First-principles data

## ScOBr [Imma]
DFT-LDA results
average volume per atom: 19.6 A^3/atom
experiment: ScOBr (Pmmn): volume 20.36 Å³/atom (293 K, diffraction)

## TlSrBaRbI6 [R3, #146]
vdW-DF2 results
ΔH_f: -1.82 eV atom⁻¹

## GaIn2BP3Sb [Amm2, #38]
r2SCAN0 results
average volume per atom: 21.9 A^3/atom

## La2PtAg [P4/mmm]
r²SCAN results
ρλ perpendicular to the c-axis: 9.345 10⁻¹⁶ Ω m²
ρ × λ parallel to the c axis: 11.12 10⁻¹⁶ Ω m²